DFT results

KZnAs (P63mc) by PBEsol (remark: doubtful: the gap is so narrow that the bands may be crossed or inverted) → calculated lowest direct bandgap 0.028 eV
Li$_{2}$CaSiO$_{4}$ (P3$_{1}$21, trigonal), +2.4% strain along [0001], no Poisson relaxation by PBEsol → electron effective mass 0.60 m_e
α-quartz SiO$_{2}$ (P3$_{1}$21, trigonal) by non-SCC DFTB (tight binding) → average volume per atom 12.3 Å^3/atom [experiment: volume 12.55 Å³/atom (diffraction)]
InSbTe$_{3}$, 2D form, uniaxially strained by +1% along a shortest lattice vector by PET-MAD-S 1.6 (machine-learned potential) → ΔE vs. the undeformed cell -0.448 meV per atom, uniaxial stress (tension positive) -0.158 N/m
LaOBiTe$_{2}$ (P4/nmm, tetragonal) by PBE+D3(BJ) (remark: doubtful) → mean high-frequency relative permittivity 26.93, mean long-wavelength refractive index 5.189
W2Mo2S5Se3, sheet, +2.4% uniaxial strain in its plane, at right angles to a shortest lattice vector by r2SCAN → resulting in-plane strain in the transverse direction -0.516 %
Ta$_{2}$O$_{5}$ (Pmm2, orthorhombic), -2% (001) biaxial strain by PBE → calculated lowest direct bandgap 2.756 eV [experiment: unstrained Ta2O5 (Amm2): band gap 4.0 eV (powder, diffuse reflectance)]
Ga2SeTe2 (R-3m) by rev-vdW-DF2 (remark: without LO-TO splitting) → highest phonon wavenumber at q = 0 (without LO–TO splitting) 194 cm^-1